PBEsol+DMFT run on ZrMoSe3Te (P3m1), at 1 GPa finished: theoretical energy band gap = 0.00 eV
DFT (LDA) run on Zn2Al3InO8 (R-3m) finished: theoretical energy band gap = 2.78 eV
DFT (PBEsol) run on ZrCuSn (P63/mmc) finished: theoretical energy band gap = 0.00 eV
DFT (PBEsol) run on SrCdZn2In (Imm2) finished: theoretical energy band gap = 0.00 eV
r²SCAN0 run on 2H-SiC (P63mc) finished: theoretical energy band gap = 4.13 eV [expt.: band gap = 3.2 eV (2H)]
HSE06+D3 run on InFBrI (R3m) finished: theoretical energy band gap = 1.67 eV
hybrid DFT (HSE06) run on Al3P2As (P3m1), at a pressure of 2 GPa finished: theoretical energy band gap = 2.00 eV
LAK run on delafossite AgAlO2 (R-3m), (0001) plane strained biaxially by +1%, remaining dimensions unchanged finished: theoretical energy band gap = 1.90 eV [expt.: unstrained AgAlO2 (R-3m): optical gap = 3.6 eV (powder, diffuse reflectance)]
sX-LDA run on NbSi (Fm-3m) finished: theoretical energy band gap = 0.00 eV
DFT (r2SCAN) run on Hg3SeTe2 (I-4m2), -2.25% [100] uniaxial strain finished: theoretical energy band gap = 0.00 eV
r²SCAN+D3(BJ) run on TaPt2S3TeSe2 (Cm) finished: theoretical energy band gap = 0.00 eV
HISS run on TiWPtAl3 (Amm2), -2% [010] uniaxial strain finished: theoretical energy band gap = 0.00 eV
hybrid DFT (HSE06) run on K2Ag2ThS4 (C2/m), +1.6% uniaxial strain along [100], other dimensions held finished: theoretical energy band gap = 2.43 eV
DFT (PBEsol) run on SrCaLa2Pd4As4 (C2/m) finished: theoretical energy band gap = 0.00 eV
hybrid DFT (HSE06) run on AuGaS2 (Cc) finished: theoretical energy band gap = 2.17 eV
hybrid DFT (HSE06) run on Sn3Se4Te2 (P-3m1), cell parameters taken from Pt3Se4Te2 finished: theoretical energy band gap = 0.00 eV
hybrid DFT (HSE06) run on Ti4V4C3N (I4mm) finished: theoretical energy band gap = 0.00 eV
DFT (PBEsol) run on Ti4C3 (I4/mmm) finished: theoretical energy band gap = 0.00 eV
HSE12s run on MgY2Ag (Fm-3m) finished: theoretical energy band gap = 0.00 eV
r²SCAN+SOC run on ZrSiC2 (Pmn21), cell parameters taken from TiSiC2 finished: theoretical energy band gap = 0.64 eV
AM05 run on NiCuGe (Amm2) finished: theoretical energy band gap = 0.00 eV
hybrid DFT (HSE06) run on tetragonal SiS2 (I-42d), +1.6% biaxial strain in the (100) plane finished: theoretical energy band gap = 4.28 eV
DD-RSH-CAM run on In2GaAlP4 (Cm) finished: theoretical energy band gap = 2.17 eV [expt.: Al0.25Ga0.25In0.5P (alloy, F-43m): band gap = 2.25 eV (disordered alloy, at direct-indirect crossover composition)]
DD-r²SCANH run on Cd2Ta2O7 (Fd-3m) finished: theoretical energy band gap = 4.24 eV [expt.: band gap = 3.35 eV]